Computed values

Within optB86b-vdW, a 2D sheet of orthorhombic WMoTe4 in Pmn21, #31 (1-layer) is found to have a density of states within about 0.2 eV of the Fermi level of 0.198 states/eV per atom.
Within PBE+D3(BJ), a 2D sheet of rhombohedral Sb2SeTe2 in R3m, #160 (3 monolayers) is found to have a cleavage energy of 0.52 J/m².
CsCl-type cesium iodide was studied in PET-OMAD-S (machine-learned potential), where its volume equals 45.6 Å³ per atom. Measurements on CsI (Pm-3m) find a volume of 47.62 Å³/atom (diffraction).
P_{Se} in trigonal InGa3SeS3 in P3m1, #156 (1 out of 4) was studied in DFT-LDA (remark: doubtful), where its net spin moment of the cell equals 0.444 μB and its largest spin moment on one atom equals 0.112 μB.
Within DFT-LDA, a neutral O vacancy (3-fold site) in InAlO3 in P63/mmc (30-atom cell, from the pure elements) (remark: doubtful: it includes the strain energy of another functional's geometry) is found to have a formation energy of 6.90 eV.
A 2D sheet of GeIn2Te4 was studied in r2SCAN meta-GGA, where its work function equals 5.32 eV.
The (110) surface of GeSiO4 in C2221 (5.1 Å film) was studied in DFT-LDA (remark: doubtful: it includes the strain energy of another functional's geometry), where its surface energy equals 0.65 J/m².
A 2D sheet of PbSn3O4 was studied in revPBE+D3, where its theoretical widest gap near the Fermi level equals 2.971 eV and its theoretical gap between filled and empty levels equals 2.971 eV.